Simulation summary

MnFe4Si3 (Im-3m); DFT-r2SCAN; calculated energy band gap 0.0 eV
orthorhombic HgTe (#64); DFT-HSE06; calculated energy band gap 0.5 eV; vs observed: HgTe (F-43m): band gap = 0 eV (a semimetal, at an unstated temperature)
monoclinic Ag2SnTe3 (#9); DFT-HSE06; calculated energy band gap 0.4 eV; vs observed: Ag2SnTe3 (phase not stated): band gap = 0.08 eV (electrical)
CsRbSn2O3 (R-3m), start: HSE06; GW (G0W0@HSE06); calculated energy band gap 2.7 eV
rhombohedral CsPt2Te3 (#166); r²SCAN+rVV10; calculated energy band gap 0.8 eV
trigonal Li2SnTe2 (#164); DFT-HSE06; calculated energy band gap 1.6 eV
rhombohedral LaAgO2 (#166); DFT-HSE06; calculated energy band gap 4.2 eV
hexagonal TlScS2 (#194); an optimally tuned hybrid with spin-orbit coupling; calculated energy band gap 1.4 eV; vs observed: band gap = 1.51 eV (optical)
tetragonal Ca2Eu2Sb2O (#139); r²SCAN+rVV10; calculated energy band gap 0.0 eV
hexagonal CaAgPb (#187); DFT-r2SCAN; calculated energy band gap 0.0 eV
triclinic Ag2AuCl5 (#2); DFT-HSE06; calculated energy band gap 2.3 eV
tetragonal LiTlSe2 (#115); DFT-r2SCAN; calculated energy band gap 0.7 eV
rhombohedral AgScSe2 (#166); DFT-HSE06; calculated energy band gap 1.9 eV
tetragonal LuCuSb2 (#129); DFT-r2SCAN; calculated energy band gap 0.0 eV
TaCrB3 (Cmcm); DFT-PBEsol; calculated energy band gap 0.0 eV
triclinic C5H9N3S2 (#1); r²SCAN+D4; calculated energy band gap 2.7 eV